DFT results

rhombohedral NbHf4N5 (space group R-3m, rhombohedral), on the lattice of Ti4NbN5 / PBEsol / D(E) averaged from about 0.2 eV below to about 0.2 eV above EF: 0.282 states/eV per atom
tetragonal Bi6YNa (space group P4/mmm, tetragonal) / PBEsol / D(E) averaged from about 0.2 eV below to about 0.2 eV above EF: 0.480 states/eV per atom
trigonal Ga2CO (space group P3m1, trigonal) / LAK / D(E) averaged from about 0.2 eV below to about 0.2 eV above EF: 0.104 states/eV per atom
cubic CuCo (space group Pm-3m, cubic) / r²SCAN / D(E) averaged from about 0.2 eV below to about 0.2 eV above EF: 0.821 states/eV per atom / average band velocity magnitude at EF: 3.615 10⁵ m/s / spin polarization P close to the Fermi level: -63.57 % / largest local magnetic moment (spin contribution): 1.831 μ_B
NiAs-type molybdenum mononitride (space group P63/mmc, hexagonal), +1.5% biaxial strain in the (0001) plane / SCAN / D(E) averaged from about 0.2 eV below to about 0.2 eV above EF: 0.468 states/eV per atom / average band velocity magnitude at EF: 7.002 10⁵ m/s
monoclinic V2In2O3S3 (space group C2, monoclinic), +0.8% biaxial strain in the (001) plane / PBE / D(E) averaged from about 0.2 eV below to about 0.2 eV above EF: 0.412 states/eV per atom / spin polarization P close to the Fermi level: 86.10 % / largest local magnetic moment (spin contribution): 1.384 μ_B / elastic strain energy: 1.019 meV atom⁻¹ / avg. in-plane stress (+ = tension): 1.211 GPa
rhombohedral BiGaFe3 (space group R-3m, rhombohedral) / r²SCAN / D(E) averaged from about 0.2 eV below to about 0.2 eV above EF: 0.513 states/eV per atom / spin polarization P close to the Fermi level: -25.14 % / largest local magnetic moment (spin contribution): 2.576 μ_B
zinc blende SnGe, +1% uniaxial strain along [111] / PBE / D(E) averaged from about 0.2 eV below to about 0.2 eV above EF: 0.062 states/eV per atom / elastic strain energy: 0.632 meV atom⁻¹ / uniaxial stress (tension positive): 0.770 GPa
trigonal SnIn2Bi3Au3 (space group P3m1, trigonal) / LAK / D(E) averaged from about 0.2 eV below to about 0.2 eV above EF: 0.367 states/eV per atom
rock salt indium monoarsenide (space group Fm-3m, cubic) / PBE+D3 / D(E) averaged from about 0.2 eV below to about 0.2 eV above EF: 0.589 states/eV per atom / average band velocity magnitude at EF: 8.184 10⁵ m/s / energy relative to the P4/mmm phase: -173.1 meV atom⁻¹
bcc wolfram / r²SCAN / D(E) averaged from about 0.2 eV below to about 0.2 eV above EF: 0.389 states/eV per atom / average band velocity magnitude at EF: 8.459 10⁵ m/s
tetragonal SnCd7 (space group P4/mmm, tetragonal), +3% shear strain between [001] and [100] / PBEsol / D(E) averaged from about 0.2 eV below to about 0.2 eV above EF: 0.358 states/eV per atom / shearing stress: -0.232 GPa
monoclinic W3Ti2 (space group C2/m, monoclinic) / PBEsol / D(E) averaged from about 0.2 eV below to about 0.2 eV above EF: 1.065 states/eV per atom
tetragonal FeCuCa2O4 (space group P4/mmm, tetragonal), +3.6% biaxial strain in the (001) plane / PBE / D(E) averaged from about 0.2 eV below to about 0.2 eV above EF: 0.308 states/eV per atom / spin polarization P close to the Fermi level: -51.30 % / largest local magnetic moment (spin contribution): 2.974 μ_B
FeB-type YNi (space group Pnma) / PBEsol / D(E) averaged from about 0.2 eV below to about 0.2 eV above EF: 0.742 states/eV per atom / melting temperature: 1350 K [experiment: melting point = 1070 °C, or 1343 K (FeB type)]
PdNi (space group P-3m1) / r²SCAN / D(E) averaged from about 0.2 eV below to about 0.2 eV above EF: 1.472 states/eV per atom / average band velocity magnitude at EF: 2.498 10⁵ m/s / spin polarization P close to the Fermi level: -74.23 % / largest local magnetic moment (spin contribution): 0.874 μ_B
hexagonal NbFeS4 (space group P-6m2, hexagonal) / revPBE / D(E) averaged from about 0.2 eV below to about 0.2 eV above EF: 0.631 states/eV per atom / spin polarization P close to the Fermi level: -16.90 % / largest local magnetic moment (spin contribution): 1.776 μ_B
GeSn5 (space group P3m1) / PBEsol / D(E) averaged from about 0.2 eV below to about 0.2 eV above EF: 0.097 states/eV per atom
tetragonal indium monobismuthide (space group P4/nmm, tetragonal), +2.4% uniaxial strain along [001] / PBEsol+SOC / D(E) averaged from about 0.2 eV below to about 0.2 eV above EF: 0.190 states/eV per atom / average band velocity magnitude at EF: 4.838 10⁵ m/s
orthorhombic IrPdGeSi (space group Pmn21, orthorhombic) / PBE / D(E) averaged from about 0.2 eV below to about 0.2 eV above EF: 0.214 states/eV per atom
NiPt (space group R-3m) / PBEsol / D(E) averaged from about 0.2 eV below to about 0.2 eV above EF: 1.459 states/eV per atom / average band velocity magnitude at EF: 3.389 10⁵ m/s / spin polarization P close to the Fermi level: -67.08 % / largest local magnetic moment (spin contribution): 0.825 μ_B [experiment: Ni0.5Pt0.5 (alloy, Fm-3m): ordered moment = 0.28 μB (for Ni, magnetic diffuse neutron scattering)]
tetragonal PbSi3 (space group P-4m2, tetragonal), on the lattice of GeSi3 / PBE / D(E) averaged from about 0.2 eV below to about 0.2 eV above EF: 0.060 states/eV per atom
MnCoNi2 (space group Pmmm), -2.4% biaxial strain in the (001) plane / PBE (remark: not the ground state) / D(E) averaged from about 0.2 eV below to about 0.2 eV above EF: 1.039 states/eV per atom / average band velocity magnitude at EF: 2.414 10⁵ m/s / spin polarization P close to the Fermi level: -10.90 % / largest local magnetic moment (spin contribution): 2.953 μ_B / elastic strain energy: 14.05 meV atom⁻¹ / avg. in-plane stress (+ = tension): -8.069 GPa
rhombohedral WTa3C4 (space group R-3m, rhombohedral), +1% uniaxial strain along [0001] / rev-vdW-DF2 / D(E) averaged from about 0.2 eV below to about 0.2 eV above EF: 0.341 states/eV per atom
monoclinic Ni2PtHfSi4 (space group Pm, monoclinic) / WC / D(E) averaged from about 0.2 eV below to about 0.2 eV above EF: 0.412 states/eV per atom
tetragonal Ni2CoFe3 (space group P4/mmm, tetragonal), +2% biaxial strain in the (001) plane / PBE / D(E) averaged from about 0.2 eV below to about 0.2 eV above EF: 0.910 states/eV per atom / spin polarization P close to the Fermi level: -64.41 % / largest local magnetic moment (spin contribution): 2.713 μ_B / elastic strain energy: 4.737 meV atom⁻¹ / avg. in-plane stress (+ = tension): 2.686 GPa
trigonal NiCoAsI (space group P3m1, trigonal) / rSCAN / D(E) averaged from about 0.2 eV below to about 0.2 eV above EF: 0.826 states/eV per atom / average band velocity magnitude at EF: 3.272 10⁵ m/s
Ru3Ir (space group Pmm2) / WC / D(E) averaged from about 0.2 eV below to about 0.2 eV above EF: 0.817 states/eV per atom / average band velocity magnitude at EF: 5.794 10⁵ m/s
Co2CO (space group P-6m2) / WC / D(E) averaged from about 0.2 eV below to about 0.2 eV above EF: 0.981 states/eV per atom / average band velocity magnitude at EF: 1.618 10⁵ m/s / spin polarization P close to the Fermi level: -84.36 % / largest local magnetic moment (spin contribution): 0.976 μ_B
tetragonal indium monoantimonide (space group P4/mmm, tetragonal), started as Cmmm / optB88-vdW / D(E) averaged from about 0.2 eV below to about 0.2 eV above EF: 0.541 states/eV per atom / average band velocity magnitude at EF: 8.886 10⁵ m/s / energy relative to the P4/mmm phase: 0.00 meV atom⁻¹
Au (space group Fm-3m) / PBEsol / D(E) averaged from about 0.2 eV below to about 0.2 eV above EF: 0.282 states/eV per atom / average band velocity magnitude at EF: 13.42 10⁵ m/s / Hill-averaged shear modulus GH: 25.10 GPa / E_VRH: 71.90 GPa / C11: 195.9 GPa / C12: 168.0 GPa [experiment: shear modulus = 27 GPa (polycrystal, pure, annealed), Young's modulus = 77 GPa (298 K, commercially pure), C11 = 186 GPa (fcc), C12 = 157 GPa (fcc, single crystal, 298 K)]
bct elemental tin (space group I4/mmm, tetragonal), +1.2% biaxial strain in the (110) plane / LAK / D(E) averaged from about 0.2 eV below to about 0.2 eV above EF: 0.528 states/eV per atom / average band velocity magnitude at EF: 15.28 10⁵ m/s / avg. in-plane stress (+ = tension): 0.344 GPa